Calculated properties

formula	space group	case	method	remark	cell volume per atom [Å3/atom]	experiment
InCdAsS	R3m, #160	-0.75% uniaxial deformation along [0001]	r2SCAN-L	-	27.2	-
A15 V3Ge	-	-1% uniaxial deformation along [001]	TM	-	13.2	unstrained V3Ge (Pm-3n): volume 13.61 Å³/atom (diffraction)
ZrHfS3Te	Cm, #8	-1.5% (100) biaxial strain	HSE06+D3(BJ)	-	22.9	-
Sn2PbCd3Se4Te2	C2, #5	-	PBEsol	doubtful: it relaxed to a cell whose proportions differ from the given one's by over 8%	26.2	-
Al2GaLa2Ge	P-6m2, #187	+1% (0001) biaxial strain	mBEEF	-	24.2	-
LiScO2 (lithium scandate)	I-42d, #122	-	r²SCAN	-	12.3	-
W2S3Se	Imm2	-	PET-OMAD-S (machine-learned potential)	-	18.5	-
Os2YLaGe2Si4	Amm2, #38	-	HSE06	-	18.2	-
AlB3Sb4	R3m, #160	-	PBEsol	-	20.2	-
MAX-phase InZr2N	-	+2% (11-20) biaxial strain	r²SCAN	-	18.0	-
GaIn2Te3	P-3m1, #164	+2% (0001) biaxial strain	PBEsol	-	28.0	-
Al8Ag2RhTi	P422, #89	-	r2SCAN+D3(BJ)-ATM	-	16.8	-